DFT results

Q: What does TASK give for copper indium oxide (CuInO2) [C2/m]?
A: The theoretical bandgap energy is 1.21 eV.

Q: What does PBEsol give for Ba2GaPd [R3m]?
A: The E_form is -0.52 eV per atom.

Q: What does r2SCAN give for AlLi2Pd [F-43m]?
A: The atomic volume is 13.9 Å³ per atom.
Experiment gives it a volume of 13.72 Å³/atom (diffraction).

Task: estimate the r2SCAN result for RhPdCuAl [F-43m] (at 3 GPa).
Answer: min. optical phonon freq. at Γ (imag. as negative) 185.5 cm-1

Task: estimate the PET-OMAD-S (machine-learned potential) result for S4ScY3 [Pm-3m].
Answer: E_form -2.10 eV per atom

Q: What does PBEsol give for Hf4NiSi [I422]?
A: The C33 is 148.3 GPa, the C44 is 59.07 GPa, the direction-averaged Drude plasma frequency is 3.050 eV, the ab-plane unscreened plasma frequency is 2.844 eV, the Drude plasma energy ħω_p along the c axis is 3.426 eV and the ρ_0λ averaged over transport directions is 14.59 10⁻¹⁶ Ω m².

Q: What does rMS-RPBEl give for magnesium gallate (MgGa2O4) [Cmcm] (remark: doubtful: it includes the strain energy of another functional's geometry)?
A: The E_form is -1.88 eV per atom.

Task: estimate the PBEsol result for CuHf2NbRu2 [P4mm].
Answer: volumetric mass density 12.36 g cm⁻³, mean nearest-neighbour distance 2.738 Å, cell parameter a 3.182 Å, unit-cell parameter c 9.496 Å and average distance from the Hf site to its first coordination shell 2.883 Å

Q: What does rVV10 give for Ag2I6Te [P-31m]?
A: The theoretical direct band gap is 0.753 eV.

Task: estimate the PBEsol result for GeSr2Te5 [Cm].
Answer: theoretical bandgap energy 0.00 eV

Task: estimate the r²SCAN-L result for Cu6Zn2N [Fm-3m].
Answer: E_form 0.13 eV per atom

Task: estimate the PBEsol+DMFT result for Mn2Sn [P4/nmm] (remark: doubtful: the result may owe much to the strain of another method's geometry).
Answer: largest lasting magnetic moment of any d shell in the paramagnetic regime 2.036 Bohr magnetons and largest instantaneous d-electron local moment 2.732 Bohr magnetons

Q: What does r2SCAN give for HfTaSi2C4 [P3m1]?
A: The cell parameter a is 3.271 Å, the unit-cell parameter c is 10.93 Å, the volumetric mass density is 7.603 g cm⁻³ and the mean nearest-neighbour distance is 1.968 Å.

Q: What does PBEsol+U give for CaCeLaZn [I4/mmm]?
A: The theoretical bandgap energy is 0.00 eV.

Task: estimate the r2SCAN result for Rb2SeCl4IBr [I4mm].
Answer: directional harmonic mean hole mass ⟨1/m_h*⟩⁻¹ 1.438 m₀ and highest Γ-point phonon frequency of the simulation cell 264.2 cm-1

Q: What does PET-MAD-S 1.6 (machine-learned potential) give for Cu4Rh [I4/mmm]?
A: The B_0 is 151 GPa.

Q: What does TM give for IrKSe2 [R3m]?
A: The E_form is -0.63 eV per atom.

Task: estimate the r2SCAN result for Ag2Al2Se3Te [C2].
Answer: directional harmonic mean hole mass ⟨1/m_h*⟩⁻¹ 0.424 m₀

Q: What does PET-OMat-S (machine-learned potential) give for AlNiPtTi [F-43m]?
A: The min. optical phonon freq. at Γ (imag. as negative) is 26.05 cm-1.

Q: What does PET-OMat-S (machine-learned potential) give for MgGa2GeN4 [I-42m]?
A: The C44 is 136.0 GPa, the Poisson's ratio (Voigt–Reuss–Hill average) is 0.248, the longitudinal acoustic velocity (polycrystalline average) is 7.411 km/s, the aggregate shear-wave velocity V_S is 4.291 km/s and the Debye temperature from elastic wave velocities is 621.0 K.

Task: estimate the vdW-DF-cx result for Ba2O6TaTi [P4/mmm] (remark: doubtful: it includes the strain energy of another functional's geometry).
Answer: E_form -3.39 eV per atom

Task: estimate the HSE06 result for AsGaIn3P3 [Pm].
Answer: shortest As nearest-neighbour distance 2.464 Å and maximum distance from As to its first-shell neighbors 2.637 Å

Q: What does SevenNet-0 (machine-learned potential) give for BeHg3Te4 [P3m1]?
A: The min. optical phonon freq. at Γ (imag. as negative) is 14.62 cm-1.

Task: estimate the rVV10 result for GeS7SeSn3 [P3m1] (constrained to the HfSn3S7Se lattice) (remark: without LO-TO splitting).
Answer: top zone-centre optical mode 328 cm-1